We ran LAK on HfNbC2 in R-3m and found that its electronic density of states near the Fermi level (within about 0.2 eV) is 0.301 states/eV per atom and its ⟨vF⟩ is 6.819 10⁵ m/s.
When orthorhombic Pd2InAs in Pmn21 is calculated with MS2, the electronic density of states near the Fermi level (within about 0.2 eV) is 0.280 states/eV per atom.
We ran WC on L11 PtCo and found that its electronic density of states near the Fermi level (within about 0.2 eV) is 1.014 states/eV per atom, its ⟨vF⟩ is 4.055 10⁵ m/s, its electron spin polarization in an energy window around EF is -64.70 % and its largest on-site spin moment is 1.935 Bohr magnetons. Experimentally, PtCo (P4/mmm) has an ordered moment of 1.7 μB (powder, for Co, neutron diffraction).
We ran LDA on L12 Pt3Al and found that its electronic density of states near the Fermi level (within about 0.2 eV) is 0.656 states/eV per atom and its ⟨vF⟩ is 3.873 10⁵ m/s.
We ran LDA on Lu2AuAlSe5 in P3m1 and found that its electronic density of states near the Fermi level (within about 0.2 eV) is 0.166 states/eV per atom.
We ran PBEsol on L21 Ni2MnIn and found that its electronic density of states near the Fermi level (within about 0.2 eV) is 0.694 states/eV per atom, its ⟨vF⟩ is 4.535 10⁵ m/s, its electron spin polarization in an energy window around EF is -34.23 % and its largest on-site spin moment is 3.452 Bohr magnetons. Experiment gives it an ordered moment of 3.7 μB (for Mn, 15 K, XMCD).
We ran LDA on tetragonal YCoGa5 in P4/mmm and found that its electronic density of states near the Fermi level (within about 0.2 eV) is 0.307 states/eV per atom.
When monoclinic WMo4As4P in Cm (biaxial ε∥ = +1.6%, (001) plane) is calculated with SCAN, the electronic density of states near the Fermi level (within about 0.2 eV) is 0.391 states/eV per atom.
When hexagonal CuIn2GeO6 in P-6m2 (biaxial ε∥ = +1.5%, (11-20) plane) is calculated with LDA (remark: doubtful), the electronic density of states near the Fermi level (within about 0.2 eV) is 0.140 states/eV per atom and the electron spin polarization in an energy window around EF is 8.26 %.
When VWO5 in I4mm is calculated with AM05, the electronic density of states near the Fermi level (within about 0.2 eV) is 0.312 states/eV per atom.
When cubic BaCd4La in F-43m is calculated with revPBE+SOC, the electronic density of states near the Fermi level (within about 0.2 eV) is 0.680 states/eV per atom.
When monoclinic Co3Pd in C2/m (biaxial ε∥ = -0.75%, (001) plane) is calculated with optB88-vdW, the electronic density of states near the Fermi level (within about 0.2 eV) is 1.002 states/eV per atom, the electron spin polarization in an energy window around EF is -73.42 % and the largest on-site spin moment is 1.692 Bohr magnetons.
We ran SCAN on tetragonal Hf2N in P42/mnm (at 4 GPa) and found that its electronic density of states near the Fermi level (within about 0.2 eV) is 0.404 states/eV per atom.
When rhombohedral RuFe in R-3m is calculated with vdW-DF2 (remark: not the ground state), the electronic density of states near the Fermi level (within about 0.2 eV) is 1.161 states/eV per atom, the ⟨vF⟩ is 4.100 10⁵ m/s, the electron spin polarization in an energy window around EF is -5.21 % and the largest on-site spin moment is 2.237 Bohr magnetons.
When hexagonal TaGe in P63/mmc is calculated with PBEsol, the electronic density of states near the Fermi level (within about 0.2 eV) is 0.838 states/eV per atom and the ⟨vF⟩ is 3.909 10⁵ m/s.
When TaWCrC in P-3m1 (-2.4% uniaxial strain along [0001]) is calculated with PBEsol, the electronic density of states near the Fermi level (within about 0.2 eV) is 0.755 states/eV per atom.
When hexagonal TmLa in P-6m2 ([1-100], [11-20] shear strain component = +2.25%) is calculated with PBE, the electronic density of states near the Fermi level (within about 0.2 eV) is 4.575 states/eV per atom, the ⟨vF⟩ is 0.889 10⁵ m/s, the electron spin polarization in an energy window around EF is -70.05 %, the largest on-site spin moment is 1.256 Bohr magnetons, the E_strain is 0.622 meV atom⁻¹ and the shear stress σs is 0.240 GPa.
When PdAuPb4 in I422 (+2.4% biaxial strain in the (001) plane) is calculated with TPSS, the electronic density of states near the Fermi level (within about 0.2 eV) is 0.464 states/eV per atom.
When CdSnSSe in P4/mmm (at 2 GPa) is calculated with LDA, the electronic density of states near the Fermi level (within about 0.2 eV) is 0.178 states/eV per atom and the ⟨vF⟩ is 7.800 10⁵ m/s.
We ran AM05 on Ni2AgCuAl2 in Amm2 (+3.6% biaxial strain in the (001) plane, other dimensions held) and found that its electronic density of states near the Fermi level (within about 0.2 eV) is 0.408 states/eV per atom, its E_strain is 36.21 meV atom⁻¹ and its average of the two in-plane principal stresses (tension taken as positive) is 9.489 GPa.
We ran r2SCAN on orthorhombic Ag3As in Pmm2 and found that its electronic density of states near the Fermi level (within about 0.2 eV) is 0.295 states/eV per atom and its ⟨vF⟩ is 7.656 10⁵ m/s.
We ran PBE on orthorhombic MnCoPtNi in Pmmm (biaxial ε∥ = +3%, (001) plane) and found that its electronic density of states near the Fermi level (within about 0.2 eV) is 1.109 states/eV per atom, its ⟨vF⟩ is 2.899 10⁵ m/s, its electron spin polarization in an energy window around EF is -28.91 %, its largest on-site spin moment is 3.284 Bohr magnetons, its E_strain is 11.72 meV atom⁻¹ and its average of the two in-plane principal stresses (tension taken as positive) is 5.445 GPa.
When orthorhombic RuCo3Ag2 in Pmmm (at the lattice parameters of RuCo3Ni2) is calculated with PBEsol, the electronic density of states near the Fermi level (within about 0.2 eV) is 0.995 states/eV per atom, the electron spin polarization in an energy window around EF is -40.22 % and the largest on-site spin moment is 1.612 Bohr magnetons.
When tetragonal Ga2AlNSb2 in I-4m2 (+2% equibiaxial strain in (110), other strain components zero) is calculated with PBE, the electronic density of states near the Fermi level (within about 0.2 eV) is 0.354 states/eV per atom, the E_strain is 7.212 meV atom⁻¹ and the average of the two in-plane principal stresses (tension taken as positive) is 2.421 GPa.